Calculated properties

According to GGA-PBEsol, Ca₅MgSe₆ (P6̄2m, #189) has a formation energy of -1.76 eV per atom. At the r²SCAN level, the (101) surface of Mg2TiAu3 (P4/mmm) (6.0 Å film) shows a work function of 3.84 eV. At the r²SCAN+rVV10 level, the (001) surface of LiYF4 (I41/a) (10.7 Å film) shows a surface energy per unit area of 0.96 J/m^2. According to vdW-DF-cx, a neutral vacant Se site (site 6 of 8) in Hf₂ZrTiSe₈ (P1, #1) (24-atom cell, from the pure elements) (remark: doubtful: it includes the strain energy of another functional's geometry) has an E_f of 3.30 eV. At the PET-OMat-S (machine-learned potential) level, neutral antisite Ni on the Cu sublattice (next to 8 Cu and 4 Ni) in Co₂Ni₃Cu₂ (I4mm, #107) (35-atom cell, from the pure elements) shows an E_f of 0.02 eV. At the PET-OMat-S (machine-learned potential) level, Ba₂SnSiGe₂ (Pc, #7) shows an incompressibility of 39 GPa. According to HSE, the (110) surface of Y₃Au₂Zn₃ (Cmcm, #63) (8.1 Å film) (remark: doubtful: it includes the strain energy of another functional's geometry) has a surface energy per unit area of 1.28 J/m^2. According to HSE, a neutral vacant Ca site (site 1 of 2) in Ba₅Sr₄Ca₄ (P1̄, #2) (26-atom cell) has an average DOS within approximately ±0.4 eV of the Fermi level of 1.157 states/eV per atom. According to TPSS, Sr₃PtAlIn₂Sn₂ (Amm2, #38) has a calculated energy band gap of 0.00 eV. According to MS-PBEl, Sc substituting for Pd in L12 Pd3Sn (Pm-3m) (1 in 24) (remark: doubtful: it includes the strain energy of another functional's geometry) has a substitution energy E_sub of -1.21 eV. According to GGA-PBEsol, a neutral Al-on-Zr antisite in ZrTa2Al4 (I4/mmm) (28-atom cell) has an average DOS within approximately ±0.4 eV of the Fermi level of 0.446 states/eV per atom. At the HSE level, the (001) surface of Sr₃Si₂As₄ (C2/c, #15) (9.3 Å film) shows an electron affinity of 2.86 eV. At the r²SCAN level, the (110) surface of MoRhPt (I4mm, #107) (7.7 Å film) shows an average DOS within approximately ±0.2 eV of the Fermi level of 1.068 states/eV per atom. According to MS0, the (100) surface of MgCu₅ (C2/m, #12) (11.6 Å film) has a calculated energy band gap of 0.00 eV. At the GGA-PBEsol level, the (112̄0) surface of NiAgCu₂ (R3̄m, #166) (5.2 Å film) shows a calculated energy band gap of 0.00 eV. At the HSE level, Re substituting for Nb (6-fold site) in Ba5Nb4O15 (P-3m1) (1 in 4) (remark: doubtful: it includes the strain energy of another functional's geometry) shows a substitution energy E_sub of 5.84 eV. At the GGA-PBEsol level, CdGa2GeO6 (C2/c) shows a lowest ω_opt(Γ) (< 0 if imaginary) of 20.85 cm^-1, a mean high-frequency relative permittivity of 3.870 and an orientationally averaged refractive index in the long-wavelength limit of 1.967. At the HSE level, Al₇BSb₈ (Imm2, #44) shows a formation energy of -0.06 eV per atom. According to GGA-PBEsol, the (100) surface of AuSn₄Sb₂ (C2/m, #12) (5.9 Å film) has a calculated energy band gap of 0.00 eV. According to DD-RSH-CAM, a neutral vacant N site in Ga₃AlN₄ (I4̄2m, #121) (32-atom cell) has a calculated max. energy gap near E_F of 2.099 eV, a calculated highest occupied to lowest unoccupied eigenvalue gap of 0.000 eV, a total spin magnetic moment of the cell of 1 μB and a largest local magnetic moment (spin contribution) of 0.112 μB. When Ga3AlN4 (alloy, P63mc) is measured, the band gap is 3.95 eV (film, 106 nm, 300 K, spectroscopic ellipsometry). At the PET-OMat-S (machine-learned potential) level, Sc₃HfC₂Sb₂ (P3m1, #156) shows a C44 of 62.90 GPa, a Poisson's ratio (Voigt–Reuss–Hill average) of 0.247, a longitudinal wave velocity of the polycrystalline aggregate of 5.358 km s⁻¹, a polycrystalline transverse sound velocity of 3.104 km s⁻¹ and a Debye characteristic temperature from elastic data of 391.9 K. At the GGA-PBEsol level, a neutral vacant Pd site (site 1 of 2) in PtPd₂Te₃Se₃ (P3m1, #156) (36-atom cell) shows an average DOS within approximately ±0.4 eV of the Fermi level of 0.441 states/eV per atom. According to r²SCAN, an Ir dopant on a Rh site in a sheet of RhSbS₃ (1 in 8) has a substitution energy E_sub of 0.38 eV. At the optB88-vdW level, a Zr dopant on a Hf site in Hf₃Ti₃GeSi₂ (P31m, #157) (1 in 9) (remark: doubtful: it includes the strain energy of another functional's geometry) shows a substitution energy E_sub of -0.15 eV. According to optB86b-vdW, a Li dopant on a Co site in A15 V₃Co (1 in 8) has an average DOS within approximately ±0.4 eV of the Fermi level of 1.107 states/eV per atom. According to r²SCAN, Zr₅NbPt₂ (P4̄m2, #115) has a volume of 19.6 Å3/atom. At the DFT-LDA level, Sr₂Pb₄Te₃Se₃ (C2/m, #12) (remark: doubtful: it includes the strain energy of another functional's geometry) shows a formation energy of -0.90 eV per atom. At the DFT-LDA level, a Zn dopant on a Sn site in 4H-tin(IV) sulfide (1 in 8) shows a total spin magnetic moment of the cell of 0.001 μB and a largest local magnetic moment (spin contribution) of 0.000 μB. According to HSE, the (112̄0) surface of Ti₄AuZnC₂ (P6̄m2, #187) (4.5 Å film) has a calculated energy band gap of 0.00 eV. According to PBEsol+DMFT, a neutral Li interstitial defect in Na₂PdO₃ (C2/m, #12) (36-atom cell) has a maximum long-time d-shell magnetic moment in the paramagnetic phase of 0.771 μB and a largest instantaneous d-shell magnetic moment of 1.198 μB. At the r²SCAN level, MnFe2Pt2Ni5 (C2/m) shows an a of 7.996 Å, a lattice parameter b of 3.724 Å and a unit cell dimension c of 8.252 Å. At the GGA-PBEsol level, a Be dopant on an As site in Cu₃AsS₄ (P4̄3m, #215) (1 in 4) shows an average DOS within approximately ±0.4 eV of the Fermi level of 0.477 states/eV per atom.